Bi1 Sb3 Se4 Te2, nanosheet, -0.8% biaxial strain in its plane / DFT-PBEsol / CBM depth below vacuum: 4.79 eV
Cl4 Cu1 Fe1 (space group Cmmm) / PET-OMat-S (machine-learned potential) / formation energy per atom: -0.81 eV per atom
Cu2 H2 O1 S1 (space group Pm), +0.8% biaxial strain in the (001) plane / HSEsol / computed Eg^dir: 1.315 eV
zinc-blende InAs (space group F4̄3m) / DFT-PBEsol / V/N: 28.2 Å³ per atom [measured: volume = 27.79 Å³/atom (diffraction)]
Br2 Cd1 Hg1 I2 (space group P4̄m2), +3% biaxial strain in the (001) plane, other dimensions held / PBE+D3(BJ) / minimum optical phonon frequency ω_min at the Γ point (imaginary modes negative): 17.18 cm^-1
zinc-blende SiGe / PW91 / formation energy per atom: 0.04 eV per atom
GeSn2N4 (space group P21/m), +3% uniaxial strain along [001], other dimensions held / DFT-PBEsol / computed Eg^dir: 0.285 eV
hexagonal close-packed Li / PET-OMAD-S (machine-learned potential) / minimum optical phonon frequency ω_min at the Γ point (imaginary modes negative): 126.2 cm^-1
Ba2TiSnO6 (space group Amm2), +2.4% uniaxial strain along [001] / GLLB-SC / electron effective mass m*: 0.49 m_0
Ge2 S1 Se1, nanosheet / DFT-PBE (remark: doubtful: it relaxed to a cell whose proportions differ from the given one's by over 8%) / computed VBM–CBM gap: 1.38 eV
Co1 Ge1 Pt1 Si1 (space group Pmn2₁) / DFT-PBEsol / V/N: 13.8 Å³ per atom
rock-salt VN / DFT-r2SCAN (remark: doubtful: two programs disagree under PBEsol) / polycrystalline shear modulus in the Voigt-Reuss-Hill approximation: 175.8 GPa / isotropic Young's modulus in the Voigt–Reuss–Hill (VRH) scheme: 449.2 GPa / elastic stiffness constant C11: 653.2 GPa / Poisson's ratio νH in the Hill approximation: 0.278 / polycrystalline longitudinal elastic wave velocity vl: 9.569 km/s / speed of sound (shear waves, polycrystal): 5.311 km/s [measured: shear modulus = 142 GPa (NaCl type), Young's modulus = 357 GPa (NaCl type); VN (Fm-3m): Poisson's ratio = 0.256 (film, VRH average of measured elastic constants); VN (cubic, Fm-3m): C11 = 537 GPa (epitaxial single-crystal film on MgO(001), 2.6 um thick, SAW velocity directional variation)]
YSc2AlN4 (space group P2/m) / DFT-PBE / cell length a: 5.562 angstrom / lattice parameter b: 3.207 angstrom / c lattice constant: 5.601 angstrom / mass per unit volume: 4.632 g/cm³ / avg. NN distance rNN: 2.229 angstrom / β angle of the conventional unit cell: 110.0 degrees
La1 Na1 O2 (space group R3̄m) / DFT (LDA) / mass per unit volume: 5.272 g/cm³ / avg. NN distance rNN: 2.447 angstrom / cell length a: 3.620 angstrom / c lattice constant: 16.14 angstrom / avg. NN distance at the Na site (6 neighbors): 2.574 angstrom
Mo2 Se3 Te1 (space group P3m1) / GW (G0W0 from PBE) (remark: doubtful) / computed Eg^dir: 1.466 eV [measured: Mo2 Se3 Te1 (alloy, P63/mmc): optical gap = 1.42 eV (1 layer, photoluminescence peak)]
Ge1 Si3 (space group P4̄m2), -3% biaxial strain in the (100) plane / GFN1-xTB (tight binding) / computed VBM–CBM gap: 0.00 eV